hybrid DFT (HSE06) predicts that Zn2CdMgSeS3 (Cm, monoclinic) has a cell volume per atom of 22.7 Å^3/atom.
DFT-PBEsol predicts that Sn7Se5Te2 (R-3m, rhombohedral) has a cell volume per atom of 27.5 Å^3/atom.
PET-OMat-S (machine-learned potential) gives Sr3Bi2 (R-3) a cell volume per atom of 41.1 Å^3/atom.
DFT-PBEsol gives CrVNb4 (Amm2, orthorhombic) a cell volume per atom of 15.8 Å^3/atom.
DFT-PBEsol gives Ba2N2F (C2/c) a cell volume per atom of 19.1 Å^3/atom.
PET-OMAD-S+D3(BJ) (machine-learned potential) gives BiAlSe3 (R3m) a cell volume per atom of 22.8 Å^3/atom.
DFT (r2SCAN) predicts that MoNb (Imma, orthorhombic) has a cell volume per atom of 16.6 Å^3/atom.
r²SCAN+SOC predicts that KAuSe (Pnma) has a cell volume per atom of 32.6 Å^3/atom. Experiment gives KAuSe (Cmcm) a volume of 29.27 Å³/atom (diffraction).
DFT (r2SCAN) predicts that Nb3CoIr2Al6 (Cmmm) has a cell volume per atom of 14.7 Å^3/atom.
SevenNet-0 (machine-learned potential) gives ZnWO4 (P2/c) (-2.4% uniaxial strain along [001]) a cell volume per atom of 11.5 Å^3/atom. In the lab, unstrained ZnWO4 (P2/c) shows a volume of 11.03 Å³/atom (diffraction).
hybrid DFT (HSE06) gives barium hexafluorostannate (Fm-3m, cubic) (under biaxial strain of +1.6% in the (001) plane) a cell volume per atom of 24.4 Å^3/atom.
PET-MAD-S 1.6 (machine-learned potential) predicts that Sc2Sb (P4/nmm, tetragonal) has a cell volume per atom of 23.3 Å^3/atom. In the lab, it shows a volume of 23.09 Å³/atom (293 K, diffraction).
DFT (r2SCAN) predicts that Ag3AuLa2 (Pmm2, orthorhombic) (under 4 GPa pressure) has a cell volume per atom of 23.1 Å^3/atom.
hybrid DFT (HSE06) predicts that In4P3As (P3m1) (+2.4% uniaxial strain along [0001]) has a cell volume per atom of 26.7 Å^3/atom.
hybrid DFT (HSE06) predicts that KCP (Cc, monoclinic) has a cell volume per atom of 32.0 Å^3/atom.
DFT (r2SCAN) predicts that SnGeSi2O8 (Immm, orthorhombic) has a cell volume per atom of 9.2 Å^3/atom.
MACE-MPA-0 (machine-learned potential) gives Mg3BaO4 (Pm-3m, cubic) a cell volume per atom of 14.3 Å^3/atom.
MACE-MPA-0+D3(BJ) (machine-learned potential) predicts that CaIrO3-type magnesium metagermanate has a cell volume per atom of 9.2 Å^3/atom. As measured, MgGeO3 (C2/c) has a volume of 10.88 Å³/atom (293 K, diffraction).
vdW-DF3-opt2 predicts that BaGaN (P4/nmm) has a cell volume per atom of 21.7 Å^3/atom.
PET-MAD-S 1.6+D3(BJ) (machine-learned potential) predicts that SrBi2O4 (C2/m) (+1% uniaxial strain along [001]) has a cell volume per atom of 18.2 Å^3/atom.
MACE-MPA-0 (machine-learned potential) predicts that Ba3O2Se (P-3m1) has a cell volume per atom of 26.3 Å^3/atom.
Stillinger-Weber (force field) gives Zn2HgCdSe4 (P3m1, trigonal) (under 6 GPa pressure) a cell volume per atom of 23.1 Å^3/atom.
GFN1-xTB (tight binding) gives TiPtS2Se2 (P-3m1) (at 6 GPa) (remark: doubtful: it relaxed to a cell whose proportions differ from the given one's by over 8%) a cell volume per atom of 16.5 Å^3/atom.
optB88-vdW predicts that Sc2CCl2 (R-3m, rhombohedral) has a cell volume per atom of 17.9 Å^3/atom.